Computed values

NaPOS2 (P21); r2SCAN+rVV10; calculated band gap 4.31 eV
CaCd2Br6 (P-31m); HSE06; calculated band gap 4.29 eV
TbScS3 (Pnma); HSE06 (remark: 4f levels left out); calculated band gap 2.75 eV
Cs3KHBr5 (P-62m); HSE06; calculated band gap 5.67 eV
CeThPoO6 (Cm); r²SCAN; calculated band gap 1.83 eV
RbB2F7 (P1); r²SCAN; calculated band gap 9.03 eV
ordered Cs0.5Rb0.5CuSe (P21/m); r2SCAN+rVV10; calculated band gap 1.73 eV
wurtzite GaSb (P63mc); HSE06+D3; calculated band gap 0.81 eV; vs experiment: GaSb (P63mc): band gap 0.84 eV (nanostructure, monochromated valence EELS onset)
Na1.5Li1.5AlF6 garnet; HSE06; calculated band gap 9.72 eV
Zr4CON2 (R-3m); r²SCAN; calculated band gap 0.00 eV
(HF)4(NF3) (P1); optB86b-vdW; calculated band gap 6.54 eV
TlBi(IO3)4 (Cc); HSE06; calculated band gap 3.72 eV
Sr3Au2O6 (Pmmm); DD-RSH-CAM with spin-orbit coupling; calculated band gap 4.99 eV
FePS (P21/c); HSE06; calculated band gap 1.19 eV; vs experiment: band gap 0.25 eV (arsenopyrite type, ceramic, thermal gap, from data above 500 K, resistivity versus temperature)
Pt2Te3 (P-3m1); rev-vdW-DF2; calculated band gap 0.00 eV
PbS (C2/m); an optimally tuned hybrid with spin-orbit coupling; calculated band gap 0.76 eV; vs experiment: PbS (galena, Fm-3m): band gap 0.4 eV
BiB3O6 (C2); HSE06; calculated band gap 5.32 eV
gamma′-GaSe; DD-RSH-CAM with spin-orbit coupling; calculated band gap 2.11 eV; vs experiment: GaSe (P-6m2): band gap 1.99 eV (band-edge photoluminescence peak)
NiMoN2 (R3m); r²SCAN; calculated band gap 0.00 eV
MgIBr (P3m1); HSE06; calculated band gap 4.27 eV
zincblende AgCl; HSE06; calculated band gap 2.68 eV; vs experiment: AgCl (Fm-3m): band gap 3.2 eV (298 K)
beta-LiGaO2; HSE06; calculated band gap 5.12 eV; vs experiment: band gap 5.2 eV
KNiAs (P4/nmm); r2SCAN+rVV10; calculated band gap 0.00 eV
ScTiNbO6 (P42nm); HSE06; calculated band gap 3.64 eV